DFT results

Formula & Symmetry & System & Functional & Result & expt. \\
\hline
beta-GaS & P6_3/mmc & (0001) in-plane biaxial strain of -0.8% & PBE+D3(BJ) & lattice parameter a 3.560 Å; c 15.45 Å; density ρ 3.987 g cm⁻³; mean nearest-neighbor separation 2.333 Å; minimum distance from S to its nearest neighbors 2.333 Å; largest S–ligand distance in the first coordination shell 2.333 Å & unstrained GaS (GaS type, P63/mmc): a = 3.587 Å; unstrained GaS (P63/mmc): density = 3.86 g/cm³ (298 K) \\
Pt3CoGeSi3 & Pm & at 5 GPa & PBEsol & lattice parameter a 5.394 Å; lattice parameter b 3.515 Å; c 5.878 Å; density ρ 11.94 g cm⁻³; mean nearest-neighbor separation 2.354 Å; average Co-site bond length (10 nearest neighbors) 2.540 Å & - \\
AgLaO6V2 & P4/mmm & P = 4 GPa & PBE & lattice parameter a 3.819 Å; c 7.664 Å; density ρ 6.606 g cm⁻³; mean nearest-neighbor separation 2.050 Å; minimum distance from V to its nearest neighbors 1.828 Å; largest V–ligand distance in the first coordination shell 2.004 Å & - \\
NbW2MoSe8 & Pmm2 & - & PBE+D3(BJ) & lattice parameter a 3.314 Å; lattice parameter b 12.62 Å; c 5.742 Å; density ρ 8.216 g cm⁻³; mean nearest-neighbor separation 2.538 Å; minimum distance from W to its nearest neighbors 2.531 Å & - \\
LaLuO3 & P21/m & - & PBEsol & lattice parameter a 5.749 Å; lattice parameter b 3.709 Å; c 6.560 Å; density ρ 8.591 g cm⁻³; mean nearest-neighbor separation 2.220 Å; angle β between the conventional lattice vectors a and c 90.85 ° & - \\
Al5BN6 & R3 & +1.2% uniaxial strain along [0001] & PBEsol & lattice parameter a 5.232 Å; c 14.70 Å; density ρ 3.286 g cm⁻³; mean nearest-neighbor separation 1.763 Å; minimum distance from B to its nearest neighbors 1.641 Å; largest B–ligand distance in the first coordination shell 1.669 Å & - \\
CuTa & C2/m & (010) in-plane biaxial strain of -1% & PBE & lattice parameter a 12.43 Å; lattice parameter b 4.255 Å; c 6.649 Å; density ρ 13.16 g cm⁻³; mean nearest-neighbor separation 2.496 Å; minimum distance from Cu to its nearest neighbors 2.359 Å & - \\
AlBIn4N6 & P3m1 & P = 8 GPa & PBEsol & lattice parameter a 3.293 Å; c 15.97 Å; density ρ 6.434 g cm⁻³; mean nearest-neighbor separation 1.923 Å; minimum distance from In to its nearest neighbors 2.079 Å; largest In–ligand distance in the first coordination shell 2.132 Å & - \\
Cd3Zn5 & Pmm2 & P = 12 GPa & PBEsol & lattice parameter a 2.797 Å; lattice parameter b 8.799 Å; c 4.823 Å; density ρ 9.292 g cm⁻³; mean nearest-neighbor separation 2.675 Å; minimum distance from Cd to its nearest neighbors 2.675 Å & - \\
InO3Sc & P3m1 & (11-20) in-plane biaxial strain of -1.2% & r²SCAN & lattice parameter a 3.363 Å; c 5.892 Å; density ρ 5.908 g cm⁻³; mean nearest-neighbor separation 2.112 Å; minimum distance from O to its nearest neighbors 2.001 Å; largest O–ligand distance in the first coordination shell 2.900 Å & - \\
orthorhombic MgN2Si & Pna2_1 & -1% [100] uniaxial strain & PBE & lattice parameter a 5.256 Å; lattice parameter b 6.524 Å; c 5.030 Å; density ρ 3.096 g cm⁻³; mean nearest-neighbor separation 1.833 Å; minimum distance from N to its nearest neighbors 1.745 Å & MgN2Si (Pna21): a = 5.272, b = 6.473, c = 4.986 Å (300 K, time-of-flight neutron powder diffraction, on the paper's own axes); unstrained MgN2Si (Pna21): density = 3140 kg/m³ (ceramic, 300 K) \\
Pb3STe2 & I4/mmm & - & r²SCAN & lattice parameter a 4.514 Å; c 19.02 Å; density ρ 7.788 g cm⁻³; mean nearest-neighbor separation 3.077 Å; minimum distance from S to its nearest neighbors 2.955 Å; largest S–ligand distance in the first coordination shell 3.192 Å & - \\
spinel MoNa2O4 & - & - & PBE & lattice parameter a 9.217 Å; density ρ 3.494 g cm⁻³; mean nearest-neighbor separation 1.971 Å; minimum distance from Na to its nearest neighbors 2.430 Å; largest Na–ligand distance in the first coordination shell 2.430 Å & a = 9.108 Å (298 K), density = 3.6 g/cm³ (cubic, H1_1 type) \\
3C-SiC & F-43m & at 5 GPa & PBE & lattice parameter a 4.346 Å; density ρ 3.244 g cm⁻³; mean nearest-neighbor separation 1.882 Å; minimum distance from C to its nearest neighbors 1.882 Å; largest C–ligand distance in the first coordination shell 1.882 Å; dilatation ΔV/V -2.232 % & SiC (3C, F-43m) at ambient pressure: a = 4.36 Å (300 K); SiC (β (3C), F-43m) at ambient pressure: density = 3.21 g/cm³ (293 K) \\
Al2BaO6Pb & R32 & P = 3 GPa & PBE & lattice parameter a 5.430 Å; c 13.47 Å; density ρ 7.163 g cm⁻³; mean nearest-neighbor separation 2.033 Å; minimum distance from Pb to its nearest neighbors 2.229 Å; largest Pb–ligand distance in the first coordination shell 2.229 Å & - \\
N3Nb2Ta & P-3m1 & - & PBEsol & lattice parameter a 3.088 Å; c 7.629 Å; density ρ 10.77 g cm⁻³; mean nearest-neighbor separation 2.182 Å & - \\
O4RuV & Cmmm & (001) in-plane biaxial strain of +0.5% & PBEsol & lattice parameter a 6.553 Å; lattice parameter b 6.654 Å; c 2.735 Å; density ρ 6.015 g cm⁻³; mean nearest-neighbor separation 1.906 Å; minimum distance from V to its nearest neighbors 1.894 Å & - \\
MoNbS8W2 & P3m1 & (0001) in-plane biaxial strain of -1% & PBE+D3(BJ) & lattice parameter a 3.155 Å; c 24.11 Å; density ρ 6.496 g cm⁻³; mean nearest-neighbor separation 2.412 Å; minimum distance from Mo to its nearest neighbors 2.400 Å; largest Mo–ligand distance in the first coordination shell 2.400 Å & - \\
Ba2ZrSnO6 & P4/mmm & - & PBEsol & lattice parameter a 4.169 Å; c 8.269 Å; density ρ 6.708 g cm⁻³; mean nearest-neighbor separation 2.241 Å & - \\
Co2Fe3 & Fmmm & (001) in-plane biaxial strain of +0.75% & PBEsol & lattice parameter a 2.805 Å; lattice parameter b 3.975 Å; c 19.66 Å; density ρ 8.648 g cm⁻³; mean nearest-neighbor separation 2.407 Å; minimum distance from Co to its nearest neighbors 2.401 Å & - \\
C2Ge2NbSi3 & P3m1 & P = 6 GPa & PBEsol & lattice parameter a 3.000 Å; c 28.28 Å; density ρ 5.222 g cm⁻³; mean nearest-neighbor separation 2.106 Å; minimum distance from Si to its nearest neighbors 1.817 Å; dilatation ΔV/V -3.997 % & - \\
CGe2Si2Sn & P3m1 & - & PBE & lattice parameter a 3.789 Å; c 9.653 Å; density ρ 4.595 g cm⁻³; mean nearest-neighbor separation 2.230 Å & - \\
CoPSe3 & R-3 & P = 2 GPa & r²SCAN+rVV10 & lattice parameter a 6.137 Å; c 17.53 Å; density ρ 5.693 g cm⁻³; mean nearest-neighbor separation 2.318 Å; minimum distance from P to its nearest neighbors 2.233 Å; largest P–ligand distance in the first coordination shell 2.326 Å & - \\
S4SnTi & Imma & -1% [001] uniaxial strain & PBE & lattice parameter a 6.994 Å; lattice parameter b 7.464 Å; c 10.28 Å; density ρ 3.648 g cm⁻³; mean nearest-neighbor separation 2.480 Å; minimum distance from Sn to its nearest neighbors 2.576 Å & - \\